Simulation summary

Compound; Symmetry; Functional; Volume [Å^3/atom]; experimental value
SrPa2O6; Pnma; DFT-r2SCAN; 16; -
KGaO2; #92; DFT-r2SCAN; 15; KGaO2 (Pbca): volume = 15.07 Å³/atom (diffraction)
Cu2CrO5; #88; DFT-r2SCAN; 12; -
β-Ni3Sb; -; DFT-r2SCAN; 13; Ni3Sb (Pmmn): volume = 13.02 Å³/atom (diffraction)